{"compound": "BaHfSb2O8", "space_group": "C2/m", "system": "on the lattice of BaHfAs2O8", "method": "r2SCAN0", "theoretical smallest direct gap [eV]": 5.412}
{"compound": "CsKSF6", "space_group": "P312", "method": "HSE06", "theoretical smallest direct gap [eV]": 5.371, "median energy of the optical transitions [eV]": 10.81}
{"compound": "PdSnTeSe3", "space_group": "P21", "system": "-1% uniaxial strain along [010]", "method": "HSE06", "theoretical smallest direct gap [eV]": 0.858}
{"compound": "Sr2AgCuS2F2", "space_group": "P-4m2, No. 115", "method": "B1WC", "theoretical smallest direct gap [eV]": 2.379, "median energy of the optical transitions [eV]": 7.371}
{"compound": "C4H10F4SiS2", "space_group": "P21/c, No. 14", "system": "at the lattice parameters of C4H10F4GeS2", "method": "HSE06+D3", "theoretical smallest direct gap [eV]": 6.716}
{"compound": "Sn4GeS4Se6", "space_group": "P3m1, No. 156", "system": "+3.6% uniaxial deformation along [0001]", "method": "r2SCAN+D3(BJ)", "theoretical smallest direct gap [eV]": 0.629}
{"compound": "Sr2CaPBi", "space_group": "P4/mmm, No. 123", "system": "at p = 1.5 GPa", "method": "HSE06", "theoretical smallest direct gap [eV]": 0.383}
{"compound": "Cs2SiS3", "space_group": "C2/m, No. 12", "system": "+2% uniaxial deformation along [100]", "method": "PBEsol", "theoretical smallest direct gap [eV]": 2.946}
{"compound": "KTaSe2", "space_group": "P63/mmc, No. 194", "method": "GW (G₀W₀@PBEsol)", "theoretical smallest direct gap [eV]": 1.556}
{"compound": "ordered Hf0.5Ti0.5O2", "space_group": "Pmmn, No. 59", "method": "LAK", "theoretical smallest direct gap [eV]": 2.857}
{"compound": "NaLiZnS2", "space_group": "P3m1", "system": "on the lattice of NaLiZnSe2", "method": "TPSSh", "theoretical smallest direct gap [eV]": 2.428, "observed": "unstrained NaLiZnS2 (alloy, P-3m1): band gap 3.41 eV (UV-Vis transmission)"}
{"compound": "Y6O6TeS2", "space_group": "P-31m, No. 162", "method": "HSE06", "theoretical smallest direct gap [eV]": 3.154}
{"compound": "BiOF", "space_group": "R-3m, No. 166", "system": "at the lattice parameters of HoOF", "method": "PBEsol+SOC", "theoretical smallest direct gap [eV]": 2.675, "observed": "unstrained BiOF (P4/nmm): band gap 3.6 eV (direct)"}
{"compound": "Li4H16As3PC4O12", "space_group": "P1", "method": "HISS", "theoretical smallest direct gap [eV]": 7.596}
{"compound": "Li2PbGeSe4", "space_group": "I-42m", "method": "GW (G₀W₀@HSE06)", "theoretical smallest direct gap [eV]": 2.792}
{"compound": "Ga2Al2BAs5", "space_group": "R3m, No. 160", "system": "-2.4% uniaxial deformation along [0001]", "method": "mBEEF", "theoretical smallest direct gap [eV]": 0.495}
{"compound": "Hf2ZrSnS8", "space_group": "P1, No. 1", "method": "HSE06+D3(BJ)", "theoretical smallest direct gap [eV]": 1.646}
{"compound": "LiNbO3-type ZnGeO3", "space_group": "R3c, No. 161", "method": "PBEsol", "theoretical smallest direct gap [eV]": 1.638}
{"compound": "PbI2", "system": "sheet", "method": "rSCAN", "theoretical smallest direct gap [eV]": 3.213}
{"compound": "CsKLaBiTe4", "space_group": "P2/m, No. 10", "method": "HSE06", "theoretical smallest direct gap [eV]": 2.165, "hole mass (harmonic mean over directions) [m_e]": 0.545}
{"compound": "InGaAl3Sb5", "space_group": "Cm, No. 8", "system": "(001) in-plane biaxial strain of -0.8%", "method": "GAM", "theoretical smallest direct gap [eV]": 0.276}
{"compound": "CrOBrCl3", "space_group": "P1, No. 1", "method": "r2SCAN0", "remark": "doubtful: a missing or small moment may come from starting with too little spin, or none", "theoretical smallest direct gap [eV]": 1.254}
{"compound": "kesterite-type Cu2ZnGeS4", "system": "-1% uniaxial deformation along [110]", "method": "HSE06", "theoretical smallest direct gap [eV]": 1.978, "median energy of the optical transitions [eV]": 6.381, "observed": "unstrained Cu2ZnGeS4 (I-4): band gap 2.11 eV (10 K, optical transmission)"}
{"compound": "SnSe", "space_group": "I4/m, No. 87", "system": "(001) in-plane biaxial strain of +0.8%", "method": "PBEsol", "theoretical smallest direct gap [eV]": 1.091, "observed": "unstrained SnSe (orthorhombic (GeS-type, Pnma)): smallest direct gap 1.07 eV (single crystal, 20 K, photoreflectance)"}
{"compound": "Pb2ScTaO6", "space_group": "Pmm2, No. 25", "system": "at the lattice parameters of Pb2FeTaO6", "method": "GW (G₀W₀@r2SCAN)", "theoretical smallest direct gap [eV]": 3.538}
{"compound": "LaTlTe2", "space_group": "R-3m, No. 166", "method": "r2SCAN", "theoretical smallest direct gap [eV]": 2.083}
{"compound": "C2H2N2O", "space_group": "Pnma, No. 62", "system": "at p = 4 GPa", "method": "GW (G₀W₀@HSE06)", "theoretical smallest direct gap [eV]": 7.274}
{"compound": "Li2SnF6", "space_group": "R3, No. 146", "system": "at the lattice parameters of Li2PbF6", "method": "PBEsol", "theoretical smallest direct gap [eV]": 5.295}
{"compound": "Na2TlInI4", "space_group": "Imma, No. 74", "method": "HSE06", "theoretical smallest direct gap [eV]": 3.355, "hole mass (harmonic mean over directions) [m_e]": 1.321}
{"compound": "Al3SbO7", "space_group": "R3m", "system": "on the lattice of Al3PO7", "method": "r2SCAN", "theoretical smallest direct gap [eV]": 2.539}
{"compound": "CaMg5Se6", "space_group": "C2/m, No. 12", "system": "(100) in-plane biaxial strain of +1.6%", "method": "HSE06", "theoretical smallest direct gap [eV]": 3.129, "hole mass (harmonic mean over directions) [m_e]": 0.388, "energy relative to the unstrained cell [meV/atom]": 4.336, "mean in-plane stress, positive in tension [GPa]": 2.004}
{"compound": "Sr4PBiS", "space_group": "I4mm", "system": "at 1 GPa", "method": "DD-r2SCANH", "theoretical smallest direct gap [eV]": 1.354}